Computed values

BiZnI (No. 63), -0.8% [001] uniaxial strain by PBEsol0 (remark: doubtful) => calculated smallest direct gap 1.153 eV
PdPtCuHf (No. 47) by DFT (PBEsol) => Poisson's ratio (Hill average) 0.396, longitudinal speed of sound in a polycrystal 4.161 km/s, transverse speed of sound in a polycrystal 1.728 km/s, elastic Debye temperature 235.0 K
Al3CuAgNiZr3 (No. 174) by EAM (force field) => bulk modulus 105 GPa
Cu2HgO3 (R-3m) by DFT (PBEsol) (remark: without LO-TO splitting) => top optical phonon 538 cm-1
CuIr2Nb (No. 139) by DFT (PBEsol) => phonon-limited resistivity at 300 K 12.6 μΩ cm
ZrTe2 (Fd-3m), on the lattice of TiTe2 by MACE-MPA-0 (machine-learned potential) => lowest optical phonon at the zone centre (negative if imaginary) 51.30 cm⁻¹
Al4ScLuS8 (No. 12) by HSE06 hybrid DFT => volume 19.6 Å³/atom
GaMn (No. 63), +1.2% shear deformation between [100] and [010] by PBEsol+SOC => density of states within about 0.2 eV of the Fermi level 0.727 states/eV per atom, largest spin moment on one atom 2.915 μB, largest orbital moment on one atom, in size 0.017 μB
InY2CaC (No. 123) by r2SCAN meta-GGA => energy of formation -0.50 eV/atom
CuPt3Y2 (No. 166), using the Y2Ru3Cu cell parameters by DFT (PBEsol) => calculated band gap 0.00 eV
HfRb2F6 (No. 164) by HSE06 hybrid DFT => calculated smallest direct gap 9.549 eV
Ga3Al3InP4Sb3 (No. 8), biaxial ε∥ = -1.5%, (001) plane by r2SCAN+SOC => calculated band gap 0.57 eV
AuSr2P (No. 225) by DFT (PBEsol) => elastic constant C44 24.16 GPa, Poisson's ratio (Hill average) 0.250, longitudinal speed of sound in a polycrystal 3.741 km/s, transverse speed of sound in a polycrystal 2.159 km/s, elastic Debye temperature 242.4 K
Sb3AlN3P (No. 156) by DFT (PBEsol) (remark: doubtful: two programs disagree under PBEsol) => volume 19.3 Å³/atom
Ag3Pd5 (No. 65), +0.8% [010] uniaxial strain by r2SCAN meta-GGA (remark: without LO-TO splitting) => top optical phonon 201 cm-1
ZrTa2CN2 (I4mm) by HSE06 hybrid DFT => calculated band gap 0.00 eV
CuAuCa (No. 44) by HSE03 => volume 20.9 Å³/atom
Al2TeSe4 (No. 87), at 1.5 GPa by PET-OMat-S (machine-learned potential) => mean lattice thermal conductivity at 300 K 5.170 W/(m K), lattice thermal conductivity across the c axis at 300 K 4.402 W/(m K), lattice thermal conductivity along the c axis at 300 K 6.704 W/(m K), mean lattice thermal conductivity at 300 K with a single isotope of each element 5.322 W/(m K)
SnInCu4 (No. 216) by DFT (PBEsol) => volume 14.8 Å³/atom
NaTlFe2S4 (C2) by optB86b-vdW+U => hole mass (harmonic mean over directions) 0.610 m_e, largest spin moment on one atom 3.526 μB
Ga2AlCd3Ir6 (No. 65) by PET-OMat-S (machine-learned potential) => bulk modulus 182 GPa
Cd2SnPbGe2P2As2 (P1), -1.6% biaxial strain in the (100) plane by MACE-MPA-0 (machine-learned potential) (remark: without LO-TO splitting) => top optical phonon 283 cm-1
In4ScLuS8 (No. 12), -3% biaxial (010) strain at constant perpendicular cell length by r2SCAN meta-GGA (remark: without LO-TO splitting) => top optical phonon 328 cm-1
P (No. 38), biaxial ε∥ = +1%, (001) plane by rev-vdW-DF2 => volume 21.1 Å³/atom; vs experiment: unstrained P (Cmce): volume 19.03 Å³/atom (293 K, diffraction)